DFT results

orthorhombic Au2ZnSiS4 in Pmn2_1, orthorhombic; PET-MAD-S 1.6 (machine-learned potential); ΔHf -0.46 eV/atom
tetragonal Ga4C2SSe in I-4, tetragonal; DFT-PBEsol; elastic modulus C13 81.93 GPa; elastic modulus C33 160.8 GPa; elastic modulus C44 85.73 GPa; νH 0.256; longitudinal acoustic velocity (polycrystalline average) 6.025 km/s; transverse elastic wave velocity in the polycrystal 3.451 km/s
cubic Sr2Ir in Fm-3m, cubic; N12; cell volume per atom 31.1 Å³ per atom
orthorhombic CdPbSnSe2Te in Imm2, orthorhombic; DFT-r2SCAN (remark: doubtful: the cell and its end members may not have kept one structure); mixing energy relative to Pb2SnSe2Te and Cd2SnSe2Te in the Immm structure 8.043 meV per atom
monoclinic InAlGa2AsSb3 in Pm, monoclinic; PET-MAD-S 1.6 (machine-learned potential); longitudinal acoustic velocity (polycrystalline average) 4.076 km/s; transverse elastic wave velocity in the polycrystal 2.285 km/s; Debye temperature ΘD from the average sound velocity 246.7 K
tetragonal HgZn3S4 in P-4m2, tetragonal; PET-OMAD-S (machine-learned potential); ΔHf -0.66 eV/atom
monoclinic Cd4As5P3 in P2, monoclinic; DFT-r2SCAN; average nearest-neighbor distance around As (CN = 4) 2.552 angstrom; average nearest-neighbor distance around P (CN = 4) 2.478 angstrom
orthorhombic Zr3W in Immm, orthorhombic, on the lattice of Ta3W; DFT-HSE06; DOS within ~0.2 eV of EF 0.894 states/eV per atom; Fermi velocity averaged over the Fermi surface 4.842 10⁵ m/s
rhombohedral MgSc2HfO6 in R3, rhombohedral; r2SCAN+D3(BJ)-ATM (remark: doubtful); CBM effective mass 2.32 mₑ
Al5P4As in Imm2; DFT-r2SCAN; longitudinal acoustic velocity (polycrystalline average) 7.671 km/s; transverse elastic wave velocity in the polycrystal 4.380 km/s; Debye temperature ΘD from the average sound velocity 525.9 K
orthorhombic Hf3B4 in Immm, orthorhombic; DFT (LDA); DOS within ~0.2 eV of EF 0.404 states/eV per atom
rhombohedral Ti2Pt2GeSi in R3m, rhombohedral, -3% biaxial strain in the (0001) plane; MACE-MPA-0 (machine-learned potential); energy difference ΔE with respect to the unstrained lattice 26.79 meV per atom; mean in-plane stress (negative in compression) -8.194 GPa
tetragonal TiNbMoAl in P4mm, tetragonal, +3.6% shear strain between [001] and [110]; DFT-PBEsol (remark: without LO-TO splitting); highest phonon wavenumber at q = 0 (without LO–TO splitting) 320 cm^-1
orthorhombic LuAlO3 in Imma, orthorhombic; LAK (remark: doubtful: it includes the strain energy of another functional's geometry); ΔHf -3.58 eV/atom
orthorhombic MgHg2ZnTe2S2 in Fmm2, orthorhombic; DFT-HSE06; average nearest-neighbor distance around Te (CN = 4) 2.745 angstrom
AuInSn2 in P4mm; DFT-PBEsol; cell volume per atom 23.3 Å³ per atom
Ca2LaNbO6 in R3; DFT (LDA); cell volume per atom 13.7 Å³ per atom
trigonal Y3TeS2 in P-3m1, trigonal; DFT-PBEsol; DOS within ~0.2 eV of EF 0.514 states/eV per atom; directionally averaged bare plasma frequency 4.136 eV; basal-plane Drude plasma energy ħω_p 4.419 eV; unscreened plasma frequency along c 3.501 eV; bulk resistivity × MFP, directional mean 16.37 10⁻¹⁶ Ω m²; in-plane ρλ product 14.74 10⁻¹⁶ Ω m²
ZrAu2Al in P63/mmc; DFT-PBEsol; bulk modulus K 153 GPa
monoclinic CaPbS2 in C2/m, monoclinic; DFT-HSE06; computed Eg (direct) 2.599 eV
Sn3Si2 in R-3m; GFN1-xTB (tight binding) (remark: without LO-TO splitting); highest phonon wavenumber at q = 0 (without LO–TO splitting) 477 cm^-1
tetragonal NaBaAgVSe4 in I-4, tetragonal; SevenNet-0 (machine-learned potential); ΔHf -1.03 eV/atom
MoW7 in P4/mmm; DFT-r2SCAN (remark: doubtful); DOS within ~0.2 eV of EF 0.463 states/eV per atom
monoclinic ZrTaPd10 in C2/m, monoclinic; PET-OMat-S (machine-learned potential); cell volume per atom 15.8 Å³ per atom
rhombohedral BaIrAs2 in R-3m, rhombohedral; N12 (remark: doubtful: it relaxed to a cell whose proportions differ from the given one's by over 8%); computed E_gap 0.00 eV
rhombohedral Mg3AlGaO6 in R3m, rhombohedral; DFT-r2SCAN; cell volume per atom 10.8 Å³ per atom
B-type Sc2O3, +1.5% uniaxial strain along [001], other dimensions held; DFT-r2SCAN; static dielectric constant κ 24.5; vs experiment: unstrained Sc2O3 (Ia-3): static permittivity 14
orthorhombic TaNbRu2 in Imma, orthorhombic; DFT-HSE06; ΔHf -0.43 eV/atom
SrPd3PtAg in R3m; PET-OMAD-S (machine-learned potential); Hill-averaged shear modulus GH 47.15 GPa; polycrystalline Young's modulus (Hill) 125.6 GPa; maximum phonon frequency at Γ (simulation cell) 268.5 cm^-1; mixing energy relative to SrPd4Ag and SrPt4Ag in the F-43m structure -3.593 meV per atom; νH 0.332; longitudinal acoustic velocity (polycrystalline average) 4.130 km/s
orthorhombic Sr2ZnSbBi in Pmmn, orthorhombic; DFT-r2SCAN; theoretical density 5.741 g/cm³; average nearest-neighbour interatomic distance 2.942 angstrom; cell parameter a 4.677 angstrom; lattice parameter b 8.620 angstrom; unit-cell edge length c 8.198 angstrom; d_avg (Sb site to first-shell neighbours) 2.610 angstrom
cubic TiRhP in F-43m, cubic; DD-RSH-CAM; computed E_gap 1.55 eV
wurtzite GaP, +1.2% biaxial strain in the (10-10) plane; DFT-r2SCAN; cell volume per atom 20.6 Å³ per atom; vs experiment: unstrained GaP (F-43m): volume 20.24 Å³/atom (diffraction)